Crystal & Space group & expt. & Method & Remark & Result \\
\hline
chalcopyrite silver gallium selenide & - & - & DFT-r2SCAN & - & net magnetic moment 0.00 μB/atom \\
YMn4C4 & I4/m & - & DFT-r2SCAN & - & largest atomic moment 2.08 μB; magnetisation 0.18 T; size of the spin polarisation at Fermi level 17 %; lead of parallel spins over the best other order -50 meV per magnetic atom \\
orthorhombic OsInBi2O7 & Amm2 & - & DFT-HSE06 & - & calculated least direct gap 1.66 eV \\
monoclinic Au3LaC3 & Cm & - & DFT-r2SCAN & - & calculated band gap 0.00 eV \\
CoPt3 & P63/mmc & CoPt3 (Pm-3m): ordered moment = 1.64 μB (for Co, polarized neutron diffraction), saturation magnetisation = 0.377 T & DFT-r2SCAN & the magnetic order is undecided & largest atomic moment 2.30 μB; magnetisation 0.65 T; size of the spin polarisation at Fermi level 27 %; lead of parallel spins over the best other order 1 meV per magnetic atom \\
monoclinic TaScO3S & C2/m & - & r2SCAN+rVV10 & - & calculated band gap 2.54 eV \\
AlRuO4 & P21/c & - & DFT-HSE06 & - & calculated least direct gap 1.84 eV \\
monoclinic Y2Ba3P4 & C2/c & - & DFT-r2SCAN & - & volume 33.5 Å³/atom \\